Benchmark for Ti4NiBi2 (I4/mcm)

Lattice constant a
- calculated, r2SCAN meta-GGA: 10.63 Å
- calculated, DFT (PBE): 10.67 Å
- expt.: 10.554 Å (X-ray diffraction)

Lattice constant c
- calculated, DFT (PBE): 4.801 Å
- calculated, r2SCAN meta-GGA: 4.778 Å
- expt.: 4.814 Å (X-ray diffraction)